DFT results

LiTaS<sub>2</sub> [No. 160] / HSE06 / calculated band gap 1.20 eV
CdZnGe<sub>2</sub>O<sub>6</sub> [No. 148] / r2SCAN / calculated band gap 2.68 eV
tin selenide [No. 186] / HSE06+D3 / calculated band gap 0.00 eV; vs lab value: SnSe (α, Pnma): band gap 0.86 eV
NaCdBr<sub>3</sub> [No. 161] / r2SCAN+rVV10 / calculated band gap 2.79 eV
lithium hexathiohypodiphosphate [No. 162] / HSE06 / calculated band gap 3.65 eV; vs lab value: Li4P2S6 (trigonal P321): band gap 3.74 eV (powder, diffuse reflectance spectroscopy)
Ga<sub>2</sub>GeS [No. 122] / r2SCAN / calculated band gap 1.19 eV
BaIrIn<sub>2</sub> [No. 63] / r2SCAN+rVV10 / calculated band gap 0.00 eV
NaSnSb [P63mc] / HSE06 / calculated band gap 0.28 eV
Rb4ThO4 [C2/m] / HSE06 / calculated band gap 2.32 eV
Li<sub>2</sub>CaCeF<sub>8</sub> [No. 82] / HSE06 / calculated band gap 4.86 eV
Be₂ThF₈ [I4̄m2] / HSE06 / calculated band gap 9.65 eV
ZnP<sub>5</sub>S<sub>3</sub> [No. 2] / HSE06 / calculated band gap 1.47 eV